Calculated properties

According to HSE06+D3(BJ), Hf$_2$PtS$_5$Se (space group P3m1) (+2% strain applied along the [1-100] axis) has a theoretical bandgap of 0.95 eV.
According to hybrid DFT (HSE06), Ag$_2$BeS$_4$Ti (space group I-42m) (-1% strain applied along the [100] axis) has a lattice parameter c of 11.79 Å, a volumetric mass density of 4.103 g/cc, an average nearest-neighbor distance of 2.258 Å, a shortest center-to-vertex distance in the Ti coordination polyhedron of 2.280 Å, a longest Ti–X distance (X = first-shell neighbor) of 2.280 Å and an average Poisson strain of 0.402 %.
At the r2SCAN-L level, GeKP (space group P3m1) shows a theoretical bandgap of 1.01 eV.
At the rVV10 level, BiI$_2$O$_2$Y (space group P4mm) ((001) in-plane biaxial strain of +2%) shows a volume per atom of 25.2 A^3/atom.
At the DFT (r2SCAN) level, BiNa$_2$SeTe$_3$Y (space group Pm) ((010) in-plane biaxial strain of -2%) shows a strain-induced change in total energy of 5.254 meV atom⁻¹ and an average in-plane normal stress (+ tensile, − compressive) of -1.411 GPa.
At the DFT (r2SCAN) level, IrO$_4$P (space group I4$_1$md) shows a volumetric mass density of 8.405 g/cc, an average nearest-neighbor distance of 1.707 Å, a lattice parameter a of 6.275 Å, a lattice parameter c of 5.764 Å and a P–neighbour distance averaged over the 6 closest atoms of 1.780 Å.
According to DFT (r2SCAN), MgO$_3$Sn$_2$ (space group Pmm2) has a volume per atom of 18.9 A^3/atom.
According to DFT (PBEsol), cadmium diphosphide (space group I4$_1$22) has a volume per atom of 21.7 A^3/atom. Measurements on CdP2 (Pna21) find a volume of 23.07 Å³/atom (diffraction).
At the rVV10 level, Al$_2$Ca$_2$Se$_5$ (space group P-3m1) shows a volume per atom of 26.5 A^3/atom.
At the DFT (PBEsol) level, Ti3Zn2In (space group Cmmm) shows a polycrystalline shear wave velocity of 2.730 km/s and a Θ$_D$ (elastic) of 360.6 K.
According to WC, HfTe (space group P-6m2) (pressure: 4 GPa) has a density of electronic states g(E) within roughly 0.2 eV on either side of the Fermi level of 0.124 states/eV per atom.
At the DFT (LDA) level, ordered Ge$_{0.75}$Si$_{0.25}$O$_2$ (space group P2/m) shows a volume per atom of 8.9 A^3/atom.